First-principles data

Task: estimate the WC result for Mo3Pt5 (space group Pmm2, #25).
Answer: average DOS within approximately ±0.2 eV of the Fermi level 0.891 states/eV per atom

Task: estimate the HSE06 result for Ni2Se (space group Cmcm).
Answer: average DOS within approximately ±0.2 eV of the Fermi level 0.523 states/eV per atom

Task: estimate the LDA result for PtNiCu3Al5 (space group Cm, #8).
Answer: average DOS within approximately ±0.2 eV of the Fermi level 0.292 states/eV per atom

Q: What does r2SCAN+rVV10 give for Ir3Rh5 (space group P4/mmm, #123)?
A: The average DOS within approximately ±0.2 eV of the Fermi level is 1.071 states/eV per atom.

Q: What does HISS give for YSc2ZnN (space group P4/mmm, #123)?
A: The average DOS within approximately ±0.2 eV of the Fermi level is 0.224 states/eV per atom, the Hill-averaged shear modulus GH is 84.64 GPa, the isotropic Young's modulus in the Voigt–Reuss–Hill (VRH) scheme is 201.2 GPa, the C11 is 203.8 GPa, the C12 is 78.02 GPa and the C13 is 42.93 GPa.

Q: What does PBEsol give for CrB-type YSi (space group Cmcm, #63)?
A: The average DOS within approximately ±0.2 eV of the Fermi level is 0.536 states/eV per atom, the average band velocity magnitude at EF is 4.372 10⁵ m/s, the Hill-averaged shear modulus GH is 68.30 GPa, the isotropic Young's modulus in the Voigt–Reuss–Hill (VRH) scheme is 165.6 GPa, the νH is 0.212 and the longitudinal sound velocity vl (polycrystalline) is 6.367 km/s.

Task: estimate the rev-vdW-DF2 result for TaMoS4 (space group P-6m2).
Answer: average DOS within approximately ±0.2 eV of the Fermi level 0.411 states/eV per atom

Task: estimate the v2-sregTM result for LiS8 (space group Cm, #8) (at 1.5 GPa).
Answer: average DOS within approximately ±0.2 eV of the Fermi level 0.204 states/eV per atom

Task: estimate the rMS-RPBEl result for Mo2Al3 (space group I4/mmm, #139) (remark: doubtful).
Answer: average DOS within approximately ±0.2 eV of the Fermi level 0.497 states/eV per atom

Q: What does r2SCAN give for Nb2Cr4Mo3 (space group P-3m1)?
A: The average DOS within approximately ±0.2 eV of the Fermi level is 0.492 states/eV per atom.

Q: What does HSE06 give for BaSrNi2Zn2Ge4 (space group C222) (at 8 GPa)?
A: The average DOS within approximately ±0.2 eV of the Fermi level is 0.347 states/eV per atom.

Q: What does PBEsol give for Al5N2P2As (space group I-4m2, #119) (cell parameters taken from Al5N2P2Sb)?
A: The average DOS within approximately ±0.2 eV of the Fermi level is 0.114 states/eV per atom.

Q: What does AM05 give for Sc4Ag2PdAl (space group R-3m, #166)?
A: The average DOS within approximately ±0.2 eV of the Fermi level is 0.818 states/eV per atom.

Q: What does PBEsol+SOC give for Ni7Au2 (space group P-31m, #162)?
A: The average DOS within approximately ±0.2 eV of the Fermi level is 1.703 states/eV per atom, the max. atomic spin moment ms is 0.600 μB and the largest single-atom μ_orb (magnitude) is 0.053 μB.

Q: What does r2SCAN+D3(BJ) give for VTe2 (space group R3m, #160) (at 0.5 GPa)?
A: The average DOS within approximately ±0.2 eV of the Fermi level is 0.253 states/eV per atom, the average band velocity magnitude at EF is 2.006 10⁵ m/s, the spin polarization near the Fermi level is 67.65 % and the max. atomic spin moment ms is 1.249 μB.

Task: estimate the PBEsol result for VSe (space group P63/mmc, #194) (-2.4% equibiaxial strain in (10-10)) (remark: not the ground state).
Answer: average DOS within approximately ±0.2 eV of the Fermi level 0.928 states/eV per atom, average band velocity magnitude at EF 2.190 10⁵ m/s, spin polarization near the Fermi level 34.86 %, max. atomic spin moment ms 1.705 μB, E_strain 7.430 meV atom⁻¹ and ⟨σ∥⟩ (tension positive) -3.186 GPa

Q: What does PBEsol+SOC give for RbMnBi (space group P4/nmm, #129) (remark: not the ground state)?
A: The average DOS within approximately ±0.2 eV of the Fermi level is 0.714 states/eV per atom, the max. atomic spin moment ms is 4.003 μB and the largest single-atom μ_orb (magnitude) is 0.087 μB.
Experimentally, it has an ordered moment of 4.24 μB (for Mn, at 4.2 K, by neutron diffraction, on a powder).

Task: estimate the r2SCAN result for LaIrInGa4 (space group P4/mmm).
Answer: average DOS within approximately ±0.2 eV of the Fermi level 0.297 states/eV per atom

Q: What does r2SCAN give for Au5Ag4Bi (space group P3m1, #156) (cell parameters taken from Au5In4Bi)?
A: The average DOS within approximately ±0.2 eV of the Fermi level is 0.381 states/eV per atom.

Task: estimate the HSE06 result for SrCaPd2Ga4Si2 (space group C2, #5).
Answer: average DOS within approximately ±0.2 eV of the Fermi level 0.225 states/eV per atom

Task: estimate the vdW-DF-C09 result for SrCaZrVO6 (space group F-43m).
Answer: average DOS within approximately ±0.2 eV of the Fermi level 0.313 states/eV per atom, spin polarization near the Fermi level 86.32 % and max. atomic spin moment ms 0.863 μB

Q: What does r2SCAN give for Mn3Fe2Pd (space group P3m1) (on the lattice of Mn3Fe2Ni) (remark: doubtful: a control may not isolate what it is meant to, or may not be quite as described)?
A: The average DOS within approximately ±0.2 eV of the Fermi level is 0.797 states/eV per atom, the spin polarization near the Fermi level is -57.85 %, the Hill-averaged shear modulus GH is 64.68 GPa, the isotropic Young's modulus in the Voigt–Reuss–Hill (VRH) scheme is 172.5 GPa, the C11 is 290.2 GPa and the C12 is 112.6 GPa.

Q: What does PBEsol give for Pd4In3Sb (space group Cmmm, #65) (cell parameters taken from Au4In3Sb) (remark: doubtful)?
A: The average DOS within approximately ±0.2 eV of the Fermi level is 0.560 states/eV per atom.

Q: What does r2SCAN give for Ag3Cu2NiSb2 (space group R3m, #160)?
A: The average DOS within approximately ±0.2 eV of the Fermi level is 0.244 states/eV per atom.

Task: estimate the PBEsol result for NbMo7 (space group P4/mmm, #123).
Answer: average DOS within approximately ±0.2 eV of the Fermi level 0.549 states/eV per atom

Q: What does OFR2 give for TaWN (space group P4/nmm, #129)?
A: The average DOS within approximately ±0.2 eV of the Fermi level is 0.260 states/eV per atom.

Q: What does TM give for Nb3S5Se (space group P3m1, #156) (cell parameters taken from Re3S5Se)?
A: The average DOS within approximately ±0.2 eV of the Fermi level is 0.889 states/eV per atom.

Q: What does r2SCAN-L give for AlAg5Zn2 (space group I4/mmm, #139) (cell parameters taken from MgAg5Zn2) (remark: doubtful: the k-mesh, or the interpolation on it, may be too coarse)?
A: The average DOS within approximately ±0.2 eV of the Fermi level is 0.235 states/eV per atom.

Q: What does PBEsol give for Eu2CuAu3Sn4 (space group C222, #21)?
A: The average DOS within approximately ±0.2 eV of the Fermi level is 1.238 states/eV per atom, the spin polarization near the Fermi level is 72.85 % and the max. atomic spin moment ms is 6.559 μB.

Task: estimate the HISS result for TiWCo3 (space group Cc).
Answer: average DOS within approximately ±0.2 eV of the Fermi level 0.516 states/eV per atom

Task: estimate the HSE06+D3(BJ) result for Eu4PdCuZn2 (space group P-6m2, #187) (remark: doubtful).
Answer: average DOS within approximately ±0.2 eV of the Fermi level 0.593 states/eV per atom

Q: What does r2SCAN give for NiCu4Al2 (space group R-3m) (+2.4% uniaxial strain along [11-20], other dimensions held)?
A: The average DOS within approximately ±0.2 eV of the Fermi level is 0.357 states/eV per atom, the E_strain is 4.382 meV atom⁻¹ and the uniaxial normal stress (compression negative) is 4.775 GPa.